{"compound": "CsHfS2 (cesium hafnium sulfide)", "space_group": "R-3m", "method": "PBE", "formation energy from the elements [eV atom⁻¹]": -1.40}
{"compound": "alpha-ThSi2-type LaSi2", "method": "r2SCAN", "formation energy from the elements [eV atom⁻¹]": -0.70, "measured": "formation enthalpy = -44.4 kcal/mol (298 K)"}
{"compound": "ZrTi2O6", "space_group": "Pbcn", "method": "r2SCAN", "formation energy from the elements [eV atom⁻¹]": -3.46}
{"compound": "TlReO4 (thallium rhenium oxide)", "space_group": "P21", "system": "no spin", "method": "r2SCAN", "formation energy from the elements [eV atom⁻¹]": -1.65}
{"compound": "ZrNHCl2", "space_group": "Pnma", "method": "r2SCAN+rVV10", "formation energy from the elements [eV atom⁻¹]": -1.40}
{"compound": "AgCs2GeBr4Cl2", "space_group": "P-3m1", "method": "r2SCAN+rVV10", "formation energy from the elements [eV atom⁻¹]": -1.30}
{"compound": "ScCuCd intermetallic", "space_group": "P-62m", "method": "PBEsol", "formation energy from the elements [eV atom⁻¹]": -0.26}
{"compound": "Ga4Mg3Se6S3", "space_group": "P-3m1", "method": "r2SCAN+rVV10", "formation energy from the elements [eV atom⁻¹]": -1.06}
{"compound": "LuYSb2 (lutetium yttrium antimonide)", "space_group": "R-3m", "method": "r2SCAN", "formation energy from the elements [eV atom⁻¹]": -1.30}
{"compound": "Sc2AuGeTe5", "space_group": "P2/m", "system": "no spin", "method": "r2SCAN+rVV10", "formation energy from the elements [eV atom⁻¹]": -0.73}
{"compound": "PdSb (palladium antimonide)", "space_group": "Pm-3m", "method": "r2SCAN", "formation energy from the elements [eV atom⁻¹]": -0.18}
{"compound": "LiAlTe2O6", "space_group": "P21/c", "method": "r2SCAN", "formation energy from the elements [eV atom⁻¹]": -1.76}
{"compound": "Cs2Li5P2", "space_group": "P-3m1", "method": "PBEsol", "formation energy from the elements [eV atom⁻¹]": -0.47}
{"compound": "Tl3SbO3", "space_group": "P63", "method": "r2SCAN", "formation energy from the elements [eV atom⁻¹]": -0.94}
{"compound": "Rh2BiAs (rhodium bismuth arsenide)", "space_group": "Pmn21", "method": "PBEsol", "formation energy from the elements [eV atom⁻¹]": -0.32}
{"compound": "Ca2YbTl2H2 (calcium ytterbium thallium hydride)", "space_group": "I4/mmm", "method": "r2SCAN", "formation energy from the elements [eV atom⁻¹]": -0.60}
{"compound": "Mg2Pt intermetallic", "space_group": "I4/mcm", "method": "r2SCAN", "formation energy from the elements [eV atom⁻¹]": -0.75, "measured": "formation enthalpy = -195.6 kJ/mol (powder, 298 K, solution calorimetry in tin)"}
{"compound": "NbOBr2", "space_group": "C2", "method": "r2SCAN", "formation energy from the elements [eV atom⁻¹]": -1.78}
{"compound": "NaTaSi2O7·3H2O", "space_group": "P1", "system": "no spin", "method": "r2SCAN", "formation energy from the elements [eV atom⁻¹]": -2.07}
{"compound": "RuSb", "space_group": "Pnma", "method": "r2SCAN", "formation energy from the elements [eV atom⁻¹]": -0.15}
{"compound": "LiLuTl2 intermetallic", "space_group": "I4/mmm", "method": "r2SCAN", "formation energy from the elements [eV atom⁻¹]": -0.32}
{"compound": "ZnCaPH", "space_group": "P3m1", "method": "r2SCAN", "formation energy from the elements [eV atom⁻¹]": -0.81}
{"compound": "ZnK4O2S", "space_group": "Cmmm", "method": "r2SCAN", "formation energy from the elements [eV atom⁻¹]": -1.34}
{"compound": "MgI2O4F4", "space_group": "C2/m", "method": "r2SCAN", "formation energy from the elements [eV atom⁻¹]": -1.48}
{"compound": "NiSiP4", "space_group": "P2/m", "method": "r2SCAN", "formation energy from the elements [eV atom⁻¹]": -0.25}
{"compound": "Na7LiO4", "space_group": "P42/mmc", "method": "r2SCAN", "formation energy from the elements [eV atom⁻¹]": -1.40}
{"compound": "Al2CsOF5", "space_group": "I-4m2", "method": "HSE06", "formation energy from the elements [eV atom⁻¹]": -3.41}
{"compound": "AlSbI5", "space_group": "C2", "system": "no spin", "method": "r2SCAN+D4", "formation energy from the elements [eV atom⁻¹]": -0.55}
{"compound": "Na2Li4Br3Cl3", "space_group": "P3m1", "method": "r2SCAN", "formation energy from the elements [eV atom⁻¹]": -1.88}
{"compound": "Cu8P (copper phosphide)", "space_group": "Cmcm", "method": "r2SCAN", "formation energy from the elements [eV atom⁻¹]": 0.01}
{"compound": "HgLiB3O6", "space_group": "P21/c", "method": "r2SCAN", "formation energy from the elements [eV atom⁻¹]": -2.17}
{"compound": "WSI4", "space_group": "I4", "method": "r2SCAN+rVV10", "formation energy from the elements [eV atom⁻¹]": -0.18}